Calculated properties

Within r²SCAN, ordered In0.6Ga0.2Al0.2Sb (space group Imm2) is found to have a ΔEf of -0.2 eV atom⁻¹.
Within evGW@r²SCAN, MgCdZn2S4 (space group P-42m) is found to have a calculated electronic band gap of 3.8 eV.
Within r²SCAN, Al2RuGa3 (space group R-3m) is found to have a ρ0 × λ (∥ c) of 19.74 10⁻¹⁶ Ω m².
Within GGA-PBEsol, LiCuGa2O4 (space group P-6m2) (remark: doubtful) is found to have a harmonic mean of the directional hole effective masses of 6.107 m_e.
K2Ag2ThS4 (space group C2/m) (+1.6% uniaxial strain along [100]) was studied in r²SCAN (remark: without LO-TO splitting), where its highest-frequency Γ mode without LO–TO splitting equals 282 cm⁻¹.
ordered AlAs0.5Sb0.5 (space group P-4m2) was studied in GAM, where its polycrystalline transverse sound velocity equals 3.022 km/s and its Debye temperature derived from elastic moduli equals 330.6 K.
Within HSE, Li2Cu (space group I4/mmm) is found to have a mean atomic volume of 15 Å³/atom.
KBaRu2O6 (space group Pmmm) was studied in GGA-PBEsol (remark: doubtful), where its ⟨dNN⟩ equals 2.109 Å.
Within GGA-PBEsol, ZnAl2O4 spinel ((110) biaxial strain, ε = -1%) is found to have a strain energy of 2.404 meV atom⁻¹ and a mean in-plane stress (negative in compression) of -4.102 GPa.
Within DFT-LDA, MnNi3S4 (space group P-43m) ((110) biaxial strain, ε = -0.75%) is found to have a calculated electronic band gap of 0.0 eV.
Experimentally, Mg0.25Zn0.75O (alloy, P63mc) has a band gap of 3.83 eV (film, optical absorption). ordered Mg0.25Zn0.75O (space group P-4m2) ((001) biaxial strain, ε = +1%) was studied in HSE, where its calculated smallest direct gap equals 2.930 eV.
HfTaInAl (space group P4mm) was studied in r²SCAN, where its phonon-induced electrical resistivity parallel to the basal plane at room temperature equals 14.59 uOhm cm, its phonon-limited electrical resistivity ρc at room temperature equals 25.44 uOhm cm, its electron-phonon coupling strength λ equals 0.266 and its mean free path of electrons at room temperature equals 10.57 nm.
MnNi2Zn4 (space group R-3m) was studied in GGA-PBEsol, where its lowest zone-centre optic mode frequency (negative when imaginary) equals 72.77 cm⁻¹.
Within optB88-vdW, ordered LiBa0.5Sr0.5P (space group Imm2) (remark: doubtful) is found to have a CBM effective mass of 0.43 m_e.
Within HSE, W2GeC (space group P6_3/mmc) is found to have a lowest zone-centre optic mode frequency (negative when imaginary) of 57.38 cm⁻¹.
ScAlO3 (space group P2_1/m) was studied in GGA-PBEsol, where its lowest zone-centre optic mode frequency (negative when imaginary) equals 120.6 cm⁻¹.
In experiments on unstrained MgAl2O4 (Fd-3m), the volume is 9.45 Å³/atom (diffraction). Within MACE-MPA-0 (machine-learned potential), MgAl2O4 spinel (uniaxial strain ∥ [111]: +2.4%) is found to have a mean atomic volume of 10 Å³/atom.
Within DFT-LDA, TiCoGe (space group P-62m) (-3.6% strain along the [11-20] axis, no transverse cell relaxation) is found to have a net spin moment of 0.0 μB per atom.
Within GGA-PBEsol, BaCaZnTe3 (space group Cmcm) ([001]–[100] shear strain: +2.25%) is found to have a static εr of 15.
Within vdW-DF-cx, Cs2RbAlF6 (space group Fm-3m) is found to have a calculated electronic band gap of 7.0 eV.
Mg6ZnAl (space group Pm-3) was studied in r²SCAN, where its electron-phonon resistivity at 300 K equals 12 uOhm cm.
T2-MgAl2C2 (space group P-3m1) was studied in HSE, where its calculated smallest direct gap equals 3.881 eV.
Within r²SCAN, Mg2VO4 (space group C2/m) (remark: doubtful) is found to have a CBM effective mass of 4.22 m_e.
La2PdPt (space group Amm2) (on the lattice of La2PdCu) was studied in DFT-LDA, where its average DOS within approximately ±0.2 eV of the Fermi level equals 0.701 states/eV per atom and its avg. Fermi velocity vF equals 5.226 10⁵ m/s.
Within SevenNet-0 (machine-learned potential), Mo2GaC (space group R3m) is found to have a lowest zone-centre optic mode frequency (negative when imaginary) of 77.97 cm⁻¹.
GaNbF6 (space group Fm-3m) was studied in rMGGAC, where its calculated smallest direct gap equals 3.194 eV.
Within r²SCAN+rVV10, ScTiFe4 (space group F-43m) (remark: doubtful) is found to have a net spin moment of 1.1 μB per atom.
ordered W0.5Mo0.5Pt (space group Pmm2) was studied in EAM (force field), where its mean atomic volume equals 16 Å³/atom.
Within AM05+U, rhombohedral LaCuO3 (-1.5% biaxial (10-10) strain at constant perpendicular cell length) is found to have an average DOS within approximately ±0.2 eV of the Fermi level of 0.290 states/eV per atom.
WSn2S2Se4 (space group P3m1) was studied in HSE (remark: doubtful: it includes the strain energy of another functional's geometry), where its ΔEf equals -0.2 eV atom⁻¹.
Within mBJ, FrOsF6 (space group R-3m) is found to have a maximum site-projected spin moment of 2.590 Bohr magnetons.
Within r²SCAN+D3(BJ)+SOC, HfV2S6 (space group P-31m) is found to have an average DOS within approximately ±0.2 eV of the Fermi level of 0.524 states/eV per atom, a maximum site-projected spin moment of 1.181 Bohr magnetons and a maximum absolute local orbital moment of 0.022 Bohr magnetons.